First-principles data

crystal & symmetry & theory & remark & result & experimental value \\
\hline
MgMn5O8 & I-4m2 & HSE06 & without scattering by spins & BTE-calculated a-axis lattice thermal conductivity κ_L at T = 300 K at the HSE06 level 16.17 W m⁻¹ K⁻¹; κ_L along b at 300 K (BTE, HSE06) 16.17 W m⁻¹ K⁻¹; lattice thermal conductivity along the c axis at 300 K (BTE, HSE06) 8.83 W m⁻¹ K⁻¹; Tr(κ_L)/3 of the isotope-pure crystal at 300 K from the phonon Boltzmann equation with HSE06 13.75 W m⁻¹ K⁻¹; lattice thermal conductivity along the most conductive direction at 300 K from the Boltzmann transport equation with HSE06 16.17 W m⁻¹ K⁻¹ & - \\
hexagonal perovskite Ba5Ta4O15 & - & HSE06 & - & BTE-calculated a-axis lattice thermal conductivity κ_L at T = 300 K at the HSE06 level 3.01 W m⁻¹ K⁻¹; κ_L along b at 300 K (BTE, HSE06) 3.01 W m⁻¹ K⁻¹; lattice thermal conductivity along the c axis at 300 K (BTE, HSE06) 1.76 W m⁻¹ K⁻¹; thermal-conductivity-weighted median phonon mean free path at 300 K from HSE06 BTE calculations 8.3 nm; Tr(κ_L)/3 of the isotope-pure crystal at 300 K from the phonon Boltzmann equation with HSE06 2.60 W m⁻¹ K⁻¹; HSE06-BTE ratio of four-phonon to total scattering for heat-conducting modes at T = 300 K 11.1 % & - \\
orthorhombic iron disilicide & - & HSE06 & - & BTE-calculated a-axis lattice thermal conductivity κ_L at T = 300 K at the HSE06 level 28.44 W m⁻¹ K⁻¹; κ_L along b at 300 K (BTE, HSE06) 29.84 W m⁻¹ K⁻¹; lattice thermal conductivity along the c axis at 300 K (BTE, HSE06) 28.82 W m⁻¹ K⁻¹; thermal-conductivity-weighted median phonon mean free path at 300 K from HSE06 BTE calculations 57.2 nm; Tr(κ_L)/3 of the isotope-pure crystal at 300 K from the phonon Boltzmann equation with HSE06 30.00 W m⁻¹ K⁻¹; HSE06-BTE ratio of four-phonon to total scattering for heat-conducting modes at T = 300 K 2.7 % & thermal conductivity = 12.2 W/(m K) (polycrystal, 293 K), thermal conductivity = 12 W/(m K) (ceramic, 293 K) \\
MgB4 & Pnma & HSE06 & - & BTE-calculated a-axis lattice thermal conductivity κ_L at T = 300 K at the HSE06 level 13.16 W m⁻¹ K⁻¹; κ_L along b at 300 K (BTE, HSE06) 17.83 W m⁻¹ K⁻¹; lattice thermal conductivity along the c axis at 300 K (BTE, HSE06) 13.93 W m⁻¹ K⁻¹; thermal-conductivity-weighted median phonon mean free path at 300 K from HSE06 BTE calculations 31.0 nm; Tr(κ_L)/3 of the isotope-pure crystal at 300 K from the phonon Boltzmann equation with HSE06 16.30 W m⁻¹ K⁻¹; HSE06-BTE ratio of four-phonon to total scattering for heat-conducting modes at T = 300 K 9.1 % & - \\
delta-aluminum oxyhydroxide & Pmn21 & HSE06 & - & BTE-calculated a-axis lattice thermal conductivity κ_L at T = 300 K at the HSE06 level 38.53 W m⁻¹ K⁻¹; κ_L along b at 300 K (BTE, HSE06) 21.10 W m⁻¹ K⁻¹; lattice thermal conductivity along the c axis at 300 K (BTE, HSE06) 22.91 W m⁻¹ K⁻¹; thermal-conductivity-weighted median phonon mean free path at 300 K from HSE06 BTE calculations 23.6 nm; Tr(κ_L)/3 of the isotope-pure crystal at 300 K from the phonon Boltzmann equation with HSE06 27.65 W m⁻¹ K⁻¹; HSE06-BTE ratio of four-phonon to total scattering for heat-conducting modes at T = 300 K 5.0 % & thermal conductivity = 10.9 W/(m K) (polycrystal, 295 K, time-domain thermoreflectance) \\
scandium oxide (Sc2O3) & R-3c & HSE06 & - & BTE-calculated a-axis lattice thermal conductivity κ_L at T = 300 K at the HSE06 level 15.49 W m⁻¹ K⁻¹; κ_L along b at 300 K (BTE, HSE06) 15.49 W m⁻¹ K⁻¹; lattice thermal conductivity along the c axis at 300 K (BTE, HSE06) 15.65 W m⁻¹ K⁻¹; thermal-conductivity-weighted median phonon mean free path at 300 K from HSE06 BTE calculations 49.2 nm; Tr(κ_L)/3 of the isotope-pure crystal at 300 K from the phonon Boltzmann equation with HSE06 15.55 W m⁻¹ K⁻¹; HSE06-BTE ratio of four-phonon to total scattering for heat-conducting modes at T = 300 K 3.6 % & Sc2O3 (Ia-3): thermal conductivity = 16.5 W/(m K) (295 K), thermal conductivity = 18 W/(m K) (295 K) \\
GdBiTe3 & R3m & HSE06+D3 & without scattering by spins & BTE-calculated a-axis lattice thermal conductivity κ_L at T = 300 K at the HSE06 level 3.17 W m⁻¹ K⁻¹; κ_L along b at 300 K (BTE, HSE06) 3.17 W m⁻¹ K⁻¹; lattice thermal conductivity along the c axis at 300 K (BTE, HSE06) 1.85 W m⁻¹ K⁻¹; lattice thermal conductivity along the most conductive direction at 300 K from the Boltzmann transport equation with HSE06 3.17 W m⁻¹ K⁻¹; Tr(κ_L)/3 of the isotope-pure crystal at 300 K from the phonon Boltzmann equation with HSE06 2.76 W m⁻¹ K⁻¹ & - \\
CuIn3Se5 & P1 & HSE06 & - & BTE-calculated a-axis lattice thermal conductivity κ_L at T = 300 K at the HSE06 level 2.62 W m⁻¹ K⁻¹; κ_L along b at 300 K (BTE, HSE06) 2.73 W m⁻¹ K⁻¹; lattice thermal conductivity along the c axis at 300 K (BTE, HSE06) 3.28 W m⁻¹ K⁻¹; thermal-conductivity-weighted median phonon mean free path at 300 K from HSE06 BTE calculations 86.8 nm; Tr(κ_L)/3 of the isotope-pure crystal at 300 K from the phonon Boltzmann equation with HSE06 2.80 W m⁻¹ K⁻¹; HSE06-BTE ratio of four-phonon to total scattering for heat-conducting modes at T = 300 K 13.8 % & - \\